Simulation summary

tetragonal Ca4O5Zn (I4, No. 79) was studied in HISS, where its conduction-band effective mass equals 0.44 m0.

monoclinic AsB2Ga2P3 (Pm, No. 6) was studied in DFT-r2SCAN, where its conduction-band effective mass equals 0.45 m0.

Within mTASK, monoclinic InLaLi2Te4 (P2/m, No. 10) is found to have a conduction-band effective mass of 0.57 m0.

monoclinic O6PbSr2Zr (Pm, No. 6) was studied in r²SCAN+rVV10, where its conduction-band effective mass equals 0.64 m0.

Al2Te4Se (I4/m) was studied in DFT-PBEsol, where its conduction-band effective mass equals 0.38 m0.

Within optB88-vdW, Cd2GeSiN4 (I-4) is found to have a conduction-band effective mass of 0.18 m0.

Within DFT-r2SCAN, orthorhombic O6SeTe (Pnn2, No. 34) is found to have a conduction-band effective mass of 0.43 m0.

orthorhombic barium metaniobate (BaNb2O6) (Pbam, No. 55) was studied in DFT-r2SCAN, where its conduction-band effective mass equals 1.00 m0.

Within mTASK, tetragonal AgIn5S8 (P-42m, No. 111) is found to have a conduction-band effective mass of 0.32 m0. When AgIn5S8 (alloy, Fd-3m) is measured, the electron mass is 0.2 m_e (fit to temperature-dependent Hall data).

tetragonal PbSeSn4Te4 (I4mm, No. 107) was studied in DFT-HSE06, where its conduction-band effective mass equals 0.23 m0.

monoclinic AgBa2Cd2CuS5 (Cm, No. 8) was studied in AM05, where its conduction-band effective mass equals 0.22 m0.

Within WC, monoclinic Al5As3P2 (Cm, No. 8) (remark: doubtful) is found to have a conduction-band effective mass of 0.31 m0.

Within r²SCAN+SOC, BeZnS2 (Pmn21) is found to have a conduction-band effective mass of 0.40 m0.

CdGeTeO6 (P312) was studied in DFT (LDA), where its conduction-band effective mass equals 0.26 m0.

orthorhombic FH2KNa2 (Amm2, No. 38) was studied in r²SCAN+D4, where its conduction-band effective mass equals 0.74 m0.

rhombohedral CaO2Tl2 (R-3m, No. 166) was studied in OFR2 (remark: doubtful), where its conduction-band effective mass equals 0.89 m0.

Within PBEsol+D3(BJ), monoclinic Hg3I3P (Pm, No. 6) is found to have a conduction-band effective mass of 0.11 m0.

Within DFT-r2SCAN, Bi6S2Se2Te5 (C2/m) is found to have a conduction-band effective mass of 0.16 m0.

Within DFT-PBEsol, orthorhombic Ge2HfO8Pb (Cmmm, No. 65) is found to have a conduction-band effective mass of 0.23 m0.

PbMgSnS3 (Imm2) was studied in AM05, where its conduction-band effective mass equals 0.24 m0.

Na2LiMoF6 (Fm-3m) was studied in DFT-r2SCAN, where its conduction-band effective mass equals 0.59 m0.

orthorhombic O4SbSc (Cmmm, No. 65) was studied in DFT-PBEsol, where its conduction-band effective mass equals 0.33 m0.

Within DFT (LDA), tetragonal Br5ClSTl2 (I4mm, No. 107) is found to have a conduction-band effective mass of 0.28 m0.

rhombohedral LiLuSSe (R-3m, No. 166) was studied in r²SCAN+D4, where its conduction-band effective mass equals 0.76 m0.

Cs2Li4LaAcAs4 (C2/m) was studied in DFT-PBEsol (remark: doubtful), where its conduction-band effective mass equals 0.43 m0.

Within DFT-HSE06, TiSi5C6 (P3m1) is found to have a conduction-band effective mass of 1.05 m0.

Within DFT-PBEsol, Ag2SnF6 (P-31m) is found to have a conduction-band effective mass of 0.45 m0.

InSnBr3 (C2/m) was studied in DFT-PBEsol, where its conduction-band effective mass equals 0.39 m0.

Within HLE17, Cs2GeP2 (Ibam) is found to have a conduction-band effective mass of 1.19 m0.

Within DFT (LDA), monoclinic CaCd3Cl4F4 (Pm, No. 6) is found to have a conduction-band effective mass of 0.41 m0.

Mg3ZnSTe3 (R3m) was studied in mBEEF, where its conduction-band effective mass equals 0.24 m0.

monoclinic CdS4Sb2 (C2/m, No. 12) was studied in r²SCAN+D3(BJ), where its conduction-band effective mass equals 0.34 m0.